Computed values

| Compound | Space group | Case | Theory | Remark | Result | observed |
|---|---|---|---|---|---|---|
| anti-Th3P4-type Gd$_{4}$Bi$_{3}$ (211) | - | - | r2SCAN+rVV10 | - | surface energy per unit area 1.08 J/m² | - |
| Lu$_{4}$Zr$_{3}$O$_{12}$ | P-1 | - | r²SCAN | - | modulus of rigidity 80 GPa; modulus of elasticity in tension 209 GPa | - |
| LiAsSe$_{2}$ | Cc | - | r²SCAN | - | crystal density 4.38 g cm⁻³; decomposition energy ΔE$_{d}$ (compound minus competing phases) -17 meV per atom; crystal binding energy relative to isolated atoms 3.02 eV/atom | - |
| cubic antiperovskite Sr$_{3}$AsN | - | - | r²SCAN | - | B$_{0}$ 52 GPa | - |
| Fe$_{2}$Ni$_{3}$ | C2/m | - | r²SCAN | - | volume 11.0 Å³ per atom | - |
| Sr(SH)Br | P63mc | - | r2SCAN+rVV10 | - | volume 25.9 Å³ per atom | - |
| Ti$_{3}$Sn$_{2}$O$_{10}$ | P-42$_{1}$m | - | r2SCAN+rVV10 | - | calculated bandgap 2.39 eV | - |
| Sc$_{6}$MoO$_{12}$ (0001) | R-3 | - | r²SCAN | - | valence band maximum below the vacuum level 6.98 eV | - |
| KAg$_{3}$Te$_{2}$ | C2/m | - | r2SCAN+rVV10 | - | enthalpy of formation -0.43 eV/atom | - |
| ordered Ga$_{0.5}$Al$_{0.5}$N | P3m1 | neutral Al monovacancy | r2SCAN+rVV10 | - | change in net magnetic moment per vacancy 3 Bohr magnetons | - |
| TbNi3As2 | C2/m | - | r²SCAN | 4f moments left out | net magnetization 0.00 Bohr magnetons per atom | - |
| Ba2Mn2Bi2O | P63/mmc | - | r²SCAN | - | enthalpy of formation -1.26 eV/atom | - |
| NbVO$_{5}$ | Pnma | wavelength: 350 | HSE06 with independent particles, at long wavelengths | - | long-wavelength refractive index (HSE06-IPA) 2.05; HSE06 independent-particle birefringence in the long-wavelength limit 0.024 | - |
| SrTm$_{2}$O$_{4}$ | Pnma | - | r²SCAN | - | volume 14.0 Å³ per atom | volume 14.26 Å³/atom (diffraction) |
| Pt$_{5}$HgP | P4/mmm | - | r²SCAN | - | crystal density 18.00 g cm⁻³; decomposition energy ΔE$_{d}$ (compound minus competing phases) -5 meV per atom; crystal binding energy relative to isolated atoms 4.86 eV/atom; density of states at the Fermi energy 0.39 per eV per atom | - |
| CaVSi4O11 | Pna21 | - | r2SCAN+U | the magnetic order is undecided | maximum atomic magnetic moment μ$_{max}$ 0.71 Bohr magnetons; net magnetization 0.00 T; ferromagnetic stabilization energy relative to the lowest competing magnetic order 0.0 meV per magnetic atom | - |
| LiSbSe$_{2}$ | Pnma | - | r2SCAN+rVV10 | - | net magnetization 0.00 Bohr magnetons per atom | - |
| Ba$_{2}$AgScO$_{4}$ | P4/mmm | gap: HSE06 | the Bethe-Salpeter equation (on r2SCAN's bands) | - | Bethe-Salpeter binding energy E$_{b}$ of the first singlet exciton 0.592 eV; splitting between the lowest singlet and the lowest bright exciton 75 meV; energy spacing from the lowest singlet exciton (S$_{1}$) to the first nondark one 75 meV; total oscillator strength f$_{tot}$ of the first bright exciton 0.30 per nm³; polarization-maximized oscillator strength of the lowest bright excitonic transition 0.9 per nm³; singlet–triplet energy gap ΔE$_{ST}$ 145.6 meV | - |
| TbVO$_{4}$ | I4$_{1}$/a | - | HSE | 4f levels left out | calculated bandgap 4.41 eV | - |
| ZnTi$_{3}$N$_{2}$ (10-10) | P6$_{3}$/mmc | - | r²SCAN | - | electron work function 3.35 eV | - |
| Sc$_{4}$BiS$_{2}$ (110) | Cmcm | - | r²SCAN | - | surface energy per unit area 0.95 J/m² | - |
| Ba$_{3}$Sb$_{2}$S$_{7}$ | C2/c | - | HSE | - | calculated minimum vertical gap between the valence and conduction bands 2.84 eV; calculated band gap including spin-orbit coupling 2.76 eV | - |
| Ba4In2O | I41/amd | - | r2SCAN+rVV10 | - | elongation of the equilibrium crystal habit 1.11; Wulff shape flatness 1; dominant facet family's share of the equilibrium crystal shape (ECS) area 38 %; average surface energy of the equilibrium crystal shape 0.62 J/m²; formation energy of a 5 nm nanoparticle -1.033 eV/atom; sphericity of the Wulff shape 0.96 | - |
| double perovskite La$_{2}$ZnTiO$_{6}$ | - | - | HSE | - | calculated minimum vertical gap between the valence and conduction bands 4.75 eV; calculated band gap including spin-orbit coupling 4.74 eV; crystal density 6.56 g cm⁻³; decomposition energy ΔE$_{d}$ (compound minus competing phases) 25 meV per atom | band gap 3.9 eV (powder, diffuse reflectance) |
| Zn$_{3}$V$_{2}$O$_{8}$ (010) | Cmce | - | r²SCAN | - | E$_{ads}$(H$_{2}$O) -0.87 eV | - |
| Ba$_{2}$HfS$_{4}$ (110) | I4/mmm | - | r2SCAN+rVV10 | - | surface energy per unit area 0.65 J/m² | - |
| Ca$_{8}$Cr$_{7}$SbF$_{40}$ | P-1 | - | a learned potential, harmonic, on a structure that the potential relaxed and DFT didn't | - | lowest zone-center optical phonon frequency (MLIP, imaginary shown as negative) -108 cm-1; MLIP highest zone-center phonon frequency without the non-analytical correction 637 cm-1; minimum phonon frequency over cell-doubling q-points with a machine-learned interatomic potential (negative values denote imaginary frequencies) -113 cm-1; MLIP minimum phonon frequency ω$_{min}$ (negative if imaginary, otherwise 0) -113 cm-1; upper limit of the phonon spectrum predicted by an ML potential 675 cm-1 | - |
| BeCdSn$_{2}$P$_{4}$ | I-4 | - | the study of doping limits (r2SCAN, against HSE06's band edges) | - | n-type doping limit below the conduction band minimum 0.14 eV; p-type pinning energy relative to the VBM 0.22 eV | - |
| Nowotny–Juza LiZnP | - | - | HSE | - | net magnetization 0.00 Bohr magnetons per atom | - |
| triclinic WO3 | P-1 | - | r2SCAN+rVV10 | - | calculated bandgap 2.27 eV | band gap 2.6 eV (δ (triclinic), before transition to ε phase near -40 C) |
| Cu$_{4}$SiP$_{8}$ | I4$_{1}$/a | - | r²SCAN | - | net magnetization 0.00 Bohr magnetons per atom | - |
| Y$_{3}$NiAl$_{3}$Ge$_{2}$ | P-62m | - | r²SCAN | - | enthalpy of formation -0.81 eV/atom | - |